DFT results

PET-OMAD-S (machine-learned potential) run on Ag1 Pt2 Sc1 (P4/mmm) (remark: without LO-TO splitting) finished: highest optical phonon frequency at Γ = 248 cm^-1
DFT (r2SCAN) run on Ag1 Cu1 Hf4 (P4/mmm) (remark: without LO-TO splitting) finished: highest optical phonon frequency at Γ = 160 cm^-1
HSE06+D3 run on S2 Se4 Zr3 (R3) (remark: without LO-TO splitting) finished: highest optical phonon frequency at Γ = 313 cm^-1
hybrid DFT (HSE06) run on Ag1 Cu7 (P4/mmm) (remark: without LO-TO splitting) finished: highest optical phonon frequency at Γ = 229 cm^-1
DFT (r2SCAN) run on H6 K1 Ru1 Y1 (F-43m) (remark: without LO-TO splitting) finished: highest optical phonon frequency at Γ = 1824 cm^-1
GFN1-xTB (tight binding) run on In4 N3 P1 (P3m1) (remark: without LO-TO splitting) finished: highest optical phonon frequency at Γ = 423 cm^-1
DFT (r2SCAN) run on ordered AlAs0.8Sb0.2 (I-4), uniaxial strain ε = -1.6% along [001] (remark: without LO-TO splitting) finished: highest optical phonon frequency at Γ = 354 cm^-1
DFT (r2SCAN) run on Al1 Ga2 Ni2 (P-3m1), -1% (0001) biaxial strain (remark: without LO-TO splitting) finished: highest optical phonon frequency at Γ = 376 cm^-1
DFT-PBEsol run on Al1 Cu1 Zn2 (Pmm2) (remark: without LO-TO splitting) finished: highest optical phonon frequency at Γ = 290 cm^-1
hybrid DFT (HSE06) run on B1 Ca1 Ru2 Zn2 (P4/mmm) (remark: without LO-TO splitting) finished: highest optical phonon frequency at Γ = 492 cm^-1
GFN1-xTB (tight binding) run on rock-salt InAs (Fm-3m), -4.5% uniaxial strain along [110] (remark: without LO-TO splitting) finished: highest optical phonon frequency at Γ = 214 cm^-1 [observed: unstrained InAs (zincblende, F-43m): highest zone-centre phonon = 217.4 cm⁻¹ (300 K, polarized micro-Raman)]
hybrid DFT (HSE06) run on Mn1 Pt5 (Cmmm) (remark: without LO-TO splitting) finished: highest optical phonon frequency at Γ = 220 cm^-1
MACE-MPA-0 (machine-learned potential) run on Cd2 Cu2 Hg1 S5 (R3m) (remark: without LO-TO splitting) finished: highest optical phonon frequency at Γ = 285 cm^-1
SevenNet-l3i5 (machine-learned potential) run on Ba1 Pd1 Te2 (I-4m2) (remark: without LO-TO splitting) finished: highest optical phonon frequency at Γ = 120 cm^-1
DFT-PBEsol run on Ti2BP (P63/mmc) (remark: without LO-TO splitting) finished: highest optical phonon frequency at Γ = 588 cm^-1
BEEF-vdW run on Gd1 In1 Pd2 (Fm-3m) (remark: without LO-TO splitting) finished: highest optical phonon frequency at Γ = 128 cm^-1
DFT-PBEsol run on As2 Be1 Cd1 P2 Sr4 (Pm) (remark: without LO-TO splitting) finished: highest optical phonon frequency at Γ = 627 cm^-1
DFT-PBEsol run on Mg5ZnO6 (P-6m2), -1% biaxial strain in the (11-20) plane (remark: without LO-TO splitting) finished: highest optical phonon frequency at Γ = 636 cm^-1
r²SCAN+D3(BJ)-ATM run on Cs1 H2 Na1 Pd1 (I4mm), +1.5% biaxial strain parallel to (001), zero out-of-plane strain (remark: without LO-TO splitting) finished: highest optical phonon frequency at Γ = 1766 cm^-1
PET-OMAD-S (machine-learned potential) run on Ca1 Si1 Zn1 (P4/nmm) (remark: without LO-TO splitting) finished: highest optical phonon frequency at Γ = 279 cm^-1
CHGNet 0.3.0 (machine-learned potential) run on δ′-niobium nitride, uniaxial strain ε = +1.5% along [1-100] (remark: without LO-TO splitting) finished: highest optical phonon frequency at Γ = 493 cm^-1
DFT (r2SCAN) run on Ga3 Ir1 La1 (I4mm) (remark: without LO-TO splitting) finished: highest optical phonon frequency at Γ = 227 cm^-1
DFT (r2SCAN) run on CsRbCaCl4 (I4mm), +2.4% biaxial strain in the (001) plane, other dimensions held (remark: without LO-TO splitting) finished: highest optical phonon frequency at Γ = 247 cm^-1
DFT (r2SCAN) run on cadmium telluride (CdTe), +2% (110) biaxial strain (remark: without LO-TO splitting) finished: highest optical phonon frequency at Γ = 131 cm^-1 [observed: unstrained CdTe (F-43m): highest zone-centre phonon = 141 cm⁻¹ (Raman scattering)]
hybrid DFT (HSE06) run on ordered CsBa0.25Sr0.75Bi (I-42m), -1.6% (001) biaxial strain (remark: without LO-TO splitting) finished: highest optical phonon frequency at Γ = 135 cm^-1
MACE-MPA-0 (machine-learned potential) run on Si8 Ta1 W3 (Pmmm) (remark: without LO-TO splitting) finished: highest optical phonon frequency at Γ = 406 cm^-1
DFT (r2SCAN) run on Co2 Ni3 Ti3 (P-62m) (remark: without LO-TO splitting) finished: highest optical phonon frequency at Γ = 297 cm^-1
AM05 run on Rh1 Ti2 (I4/mmm) (remark: without LO-TO splitting) finished: highest optical phonon frequency at Γ = 348 cm^-1
PET-OMAD-S (machine-learned potential) run on BeCdGe2P4 (I-4) (remark: without LO-TO splitting) finished: highest optical phonon frequency at Γ = 540 cm^-1
PET-OMat-S (machine-learned potential) run on B2 rhodium aluminide, -2% (111) biaxial strain (remark: without LO-TO splitting) finished: highest optical phonon frequency at Γ = 305 cm^-1
SevenNet-0 (machine-learned potential) run on Ge6 S5 Te1 (C2/m) (remark: doubtful: it relaxed to a cell whose proportions differ from the given one's by over 8%; without LO-TO splitting) finished: highest optical phonon frequency at Γ = 247 cm^-1
PET-MAD-S 1.6 (machine-learned potential) run on LaIrAs2 (R-3m) (remark: without LO-TO splitting) finished: highest optical phonon frequency at Γ = 195 cm^-1